First-principles data

platinum (Fm-3m, cubic) | DFT-PBE | volume: 16 Å³/atom [experiment: volume = 15.08 Å³/atom (diffraction)]
AlB5P6 (Amm2, orthorhombic) | PBE+D3 | volume: 17 Å³/atom
cubic perovskite STO | DFT-PBEsol (remark: doubtful) | hole mass (harmonic mean over directions): 1.137 m_e
Ta2VC3 (C2/c, monoclinic) | SCAN | density of states within about 0.4 eV of the Fermi level: 0.422 states/eV per atom
CaCo2PAs (I4mm, tetragonal) | PW91 | calculated band gap: 0.0 eV
Ge2As2STe4 (Cm) | HSE06@PBE (remark: doubtful: the step to a band edge, which was taken from another method's bands, may not hold here) | calculated smallest direct gap: 0.387 eV
InGaTeSe (P2/m, monoclinic) | WC | calculated band gap: 0.0 eV
Lu2InGaO6 (P-3m1, trigonal), on the lattice of Sc2InGaO6 | DFT-PBEsol | electron effective mass: 0.26 m_e
Ge2Ga2S5 (P-3m1, trigonal) | DFT-r2SCAN (remark: doubtful: it includes the strain energy of another functional's geometry) | formation energy: -0.4 eV/atom
MnCoPdNi (Pmmm, orthorhombic), -0.5% biaxial strain in the (001) plane | DFT-PBEsol | longest distance from Co to its first shell of neighbours: 2.578 Å | strain normal to the (001) plane: 0.477 %
Mn4FeNi5 (P4/mmm, tetragonal) | PET-OMat-S (machine-learned potential) | lowest optical phonon at the zone centre (negative if imaginary): 73.98 cm⁻¹
Mn3AlC (Pm-3m), spins ferromagnetic | DFT-PBE | magnetic moment: 0.8 μB/atom [experiment: Mn3AlC (Pm-3m): saturation moment per atom = 0.756 μB]
Ta3Nb2VN6 (P-6, hexagonal), +1% uniaxial strain along [0001], other dimensions held | PET-OMAD-S (machine-learned potential) | energy relative to the unstrained cell: 2.008 meV/atom | uniaxial stress, positive in tension: 5.829 GPa
Hf3Ta2S6Se4 (P3m1) | DFT (LDA) | density of states within about 0.4 eV of the Fermi level: 0.311 states/eV per atom
antiperovskite Fe3GaC | DFT-PBEsol | formation energy: -0.1 eV/atom
double perovskite Ba2CaMoO6, -3% biaxial strain in the (001) plane | SCAN (remark: doubtful) | hole mass (harmonic mean over directions): 1.766 m_e
Rb2KAlF6 (Fm-3m, cubic) | SevenNet-l3i5+D3(BJ) (machine-learned potential) | formation energy: -3.3 eV/atom
HfZrNbN3 (P3m1, trigonal), +4.5% uniaxial strain along [0001] | DFT-PBEsol (remark: doubtful) | energy relative to the unstrained cell: 22.88 meV/atom
Y2PCl3 (P4/mmm, tetragonal), -4.5% biaxial strain in the (100) plane, other dimensions held | DFT-PBEsol | mean distance to the nearest neighbour: 2.532 Å | shortest distance from Cl to its first shell of neighbours: 2.494 Å | longest distance from Cl to its first shell of neighbours: 2.732 Å
GeSnO3 (Pm-3m) | DFT-PBEsol | volume: 13 Å³/atom
AlB2P3 (P3m1, trigonal), +0.5% uniaxial strain along [0001] | DFT-PBE | volume: 15 Å³/atom
RuCoNi2Al5 (Pmm2, orthorhombic), at 16 GPa | DFT-PBEsol | density of states within about 0.2 eV of the Fermi level: 0.842 states/eV per atom | spin polarisation near the Fermi level: -9.93 %
PbGe4S5 (I4/mmm, tetragonal), on the lattice of PbSn4S5 | DFT-PBEsol (remark: doubtful: the gap is so narrow that the bands may be inverted) | electron effective mass: 0.22 m_e
V4GaS8 (F-43m, cubic) | DFT-r2SCAN | magnetic moment: 0.4 μB/atom [experiment: saturation moment per atom = 0.062 μB]